Simulation summary

## orthorhombic CoPtO3 (Cmmm)
TPSS results
remark: doubtful: it includes the strain energy of another functional's geometry
formation energy: -0.65 eV per atom

## C15 CaRh2
GGA-PBEsol results
remark: without LO-TO splitting
highest zone-center phonon: 269 cm⁻¹

## CO2 (P42/mnm), at 2 GPa
rVV10 results
remark: without LO-TO splitting
highest zone-center phonon: 2279 cm⁻¹
measured: CO2 (alpha-CO2 (cubic), Pa-3): highest zone-centre phonon 2344 cm⁻¹ (film, 65 K, infrared transmission spectroscopy)

## PtZr3S6Se2 (R-3m)
vdW-DF2 results
elastic constant C33: 74.50 GPa
elastic constant C44: 18.61 GPa
Poisson's ratio (Hill average): 0.264
longitudinal speed of sound in a polycrystal: 3.900 km/s
transverse speed of sound in a polycrystal: 2.208 km/s
elastic Debye temperature: 249.2 K